Task: estimate the PBEsol result for GaAl2N3 (Immm, no. 71).
Answer: volume 8.7 Å³/atom

Task: estimate the mBJ result for ordered CdTe0.5Se0.5 (P-4m2, no. 115) (-2.4% biaxial strain in the (110) plane).
Answer: mean electron effective mass 0.15 m_e

Task: estimate the GW (G₀W₀@LDA) result for tetragonal perovskite KNbO3 (+1.6% uniaxial strain along [100]).
Answer: theoretical band gap 2.80 eV

Q: What does SevenNet-0 (machine-learned potential) give for Ga2PAs (F-43m)?
A: The energy relative to the P-4m2 order is 3.905 meV/atom.

Q: What does PBEsol give for Ti2V2CN (C2/m, no. 12) (+0.5% biaxial strain in the (001) plane)?
A: The density of states within about 0.4 eV of the Fermi level is 0.626 states/eV per atom, the energy relative to the unstrained cell is 0.824 meV/atom and the mean in-plane stress, positive in tension is 2.385 GPa.

Task: estimate the MACE-MPA-0 (machine-learned potential) result for PdCd3 (Pm-3m, no. 221).
Answer: volume 19.3 Å³/atom

Q: What does rSCAN give for Ga3AlP3Sb (Pmm2, no. 25) (on the lattice of Ga3AlAs3Sb)?
A: The mean electron effective mass is 0.09 m_e.

Q: What does PBEsol give for Mn4N (P-43m, no. 215) (remark: doubtful)?
A: The volume is 10.1 Å³/atom.
In the lab, Mn4N (Pm-3m) shows a volume of 11.57 Å³/atom (diffraction).

Q: What does PET-OMat-S (machine-learned potential) give for ordered Ge2.5Si0.5N4 (F-43m, no. 216)?
A: The bulk modulus is 221 GPa.

Task: estimate the r2SCAN result for In2AlPAs2 (Imm2, no. 44) (+1.5% shear strain between [010] and [001]).
Answer: mean distance to the nearest neighbour 2.480 Å, shortest distance from As to its first shell of neighbours 2.442 Å and longest distance from As to its first shell of neighbours 2.645 Å

Q: What does PBEsol give for Pd2Ge (Pnma)?
A: The density is 10.63 g/cm³, the mean distance to the nearest neighbour is 2.450 Å, the lattice constant a is 6.373 Å, the lattice constant b is 3.730 Å, the lattice constant c is 7.503 Å and the mean distance from the Pd site to its 13 nearest neighbours is 2.864 Å.
As measured, Pd2Ge (Fe2P type, P-62m) has a density of 10.69 g/cm³ (X-ray density).

Q: What does GW (G₀W₀@LDA) give for KSr2AsI2 (P-6m2)?
A: The theoretical smallest direct gap is 1.592 eV.

Q: What does PBE give for InBN2 (R3m)?
A: The volume is 10.8 Å³/atom.

Q: What does PBE give for anti-Ruddlesden-Popper Ca4P2O (remark: without LO-TO splitting)?
A: The highest zone-center phonon frequency is 442 cm-1.

Q: What does RPBE give for Hf2N2S (P63/mmc) (-1.5% biaxial strain in the (0001) plane)?
A: The mean electron effective mass is 0.42 m_e.

Q: What does SevenNet-0 (machine-learned potential) give for Mg2GeSiO6 (Cc, no. 9) (+2.4% biaxial strain in the (010) plane, other dimensions held)?
A: The energy relative to the unstrained cell is 9.362 meV/atom and the mean in-plane stress, positive in tension is 5.423 GPa.

Q: What does PBE give for Zr4CoPt15 (P4/mmm)?
A: The lattice constant a is 4.018 Å and the lattice constant c is 20.10 Å.

Q: What does PET-OMat-S (machine-learned potential) give for PtLi4 (Im-3m)?
A: The bulk modulus is 33 GPa.

Task: estimate the HSE06@PBE result for In4Se3S (P3m1).
Answer: theoretical smallest direct gap 1.074 eV

Task: estimate the revTPSS result for Nb6CoCu (Pm-3, no. 200).
Answer: density of states within about 0.2 eV of the Fermi level 0.960 states/eV per atom

Q: What does PBE give for Cs4TiGeCl12 (R-3m, no. 166) (at 4 GPa)?
A: The theoretical smallest direct gap is 2.160 eV.

Q: What does r2SCAN give for ordered PbSe0.5Te0.5 (P4mm, no. 99) (+1% uniaxial strain along [001])?
A: The lowest optical phonon at the zone centre (negative if imaginary) is -39.79 cm⁻¹.

Q: What does PBE give for m-ZrO2 (-2% biaxial strain in the (001) plane) (remark: doubtful)?
A: The hole mass (harmonic mean over directions) is 3.073 m_e.

Task: estimate the PET-OMat-S (machine-learned potential) result for Sr4GeBr4 (P-43m, no. 215).
Answer: volume 41.9 Å³/atom